Simulation summary

Cr4Mo2O9 in P-3c1 was studied in r²SCAN+U, where its volume equals 10 Å³ per atom. F₂LaSe₂Y in R3̄m, No. 166 was studied in hybrid DFT (HSE06), where its calculated least direct gap equals 3.85 eV and its calculated band gap with spin-orbit coupling equals 2.84 eV. perovskite dysprosium orthogallate was studied in DFT (r2SCAN), where its mean surface energy of the equilibrium shape equals 1.50 J/m², its share of the equilibrium shape on its main form of face equals 53 %, its flatness of the equilibrium shape equals 1.01, its elongation of the equilibrium shape equals 1.07, its sphericity of the equilibrium shape equals 0.94 and its formation energy of a 5 nm particle equals -2.899 eV per atom. Li₂O₁₂PbTeW₂ in P2/c, No. 13 was studied in r²SCAN+U, where its density equals 7.25 g/cm³. Within r²SCAN+rVV10, Br₂C₂MgS₂Tm₄ in P3̄m1, No. 164 (remark: 4f moments left out) is found to have a net magnetic moment of 0.0 μB per atom. BaPbS₂ in C2/c, No. 15 was studied in hybrid DFT (HSE06), where its calculated least direct gap equals 2.40 eV. O₅RuTa in Cc, No. 9 was studied in hybrid DFT (HSE06), where its calculated band gap equals 1.8 eV. Li on the Zn site in AgGaS₅Zn₃ in P1, No. 1 was studied in the study of a defect (r²SCAN, against HSE06's band edges, with one trapped carrier's self-interaction removed), where its dopant's formation energy in mid-gap equals -0.17 eV. Within the study of a defect (r²SCAN+rVV10, against HSE06's band edges, with one trapped carrier's self-interaction removed), K on Ba's site in Ba4Pt2HfTiO12 in P63mc is found to have a defect's formation energy in mid-gap, under the growth that favours it of -0.54 eV. Within DFT (r2SCAN), Bi₂NaTa₉ in P4/mmm, No. 123 is found to have a density of 14.12 g/cm³, a cohesive energy of 6.47 eV/atom and a states at Fermi level of 0.73 per eV per atom. CuO₃Ta in R3̄, No. 148 was studied in hybrid DFT (HSE06), where its calculated band gap equals 3.0 eV. When CuO3Ta (R-3c) is measured, the band gap is 2.23 eV (powder, diffuse reflectance). Within r²SCAN+rVV10, TlIn3P4 in P-43m is found to have a formation energy of -0.2 eV per atom. Within DFT (r2SCAN), La₂NO in R3̄m, No. 166 is found to have a volume of 18 Å³ per atom. Within DFT (r2SCAN), the AcAlCoLaO₆ (110) surface in P4₂/mmc, No. 131 (treated as non-magnetic) is found to have a surface energy of 1.8 J/m². Cu₃LiS₂ in Pn3̄m, No. 224 was studied in hybrid DFT (HSE06), where its calculated least direct gap equals 1.11 eV. GeO₃Rb₂ in Cmc2₁, No. 36 (treated as non-magnetic) was studied in hybrid DFT (HSE06), where its calculated least direct gap equals 4.70 eV and its density equals 3.97 g/cm³. the LaNi₃ (0001) surface in R3̄m, No. 166 was studied in r²SCAN+rVV10, where its surface energy equals 1.3 J/m². Ga2AlIrO6 in P21/m (carriers: electrons) was studied in HSE06 with spin-orbit coupling where it matters, at 300 K, where its density-of-states mass of the electrons in HSE06 equals 0.35 mₑ. Within r²SCAN+rVV10, H₆Na₈O₈ in P1̄, No. 2 is found to have a formation energy of -1.4 eV per atom. Ge₁₅Sb₃₂TeZn₁₆ in P4̄, No. 81 was studied in HSEsol, where its calculated band gap equals 0.0 eV. the NiPt₂Sc₃ (112̄0) surface in P3̄m1, No. 164 (treated as non-magnetic) was studied in DFT (r2SCAN), where its surface energy equals 1.3 J/m². Within DFT (r2SCAN), ordered Rb₀.₅Li₀.₅O in P2₁/c, No. 14 is found to have a density of 3.52 g/cm³, an energy above competing phases of 50 meV/atom and a cohesive energy of 3.33 eV/atom. AgO₈ScSe₂ in C2/m, No. 12 was studied in hybrid DFT (HSE06), where its calculated least direct gap equals 4.17 eV and its calculated band gap with spin-orbit coupling equals 3.89 eV. PtSi₂ in Pnnm, No. 58 was studied in DFT (r2SCAN), where its bulk modulus equals 161 GPa.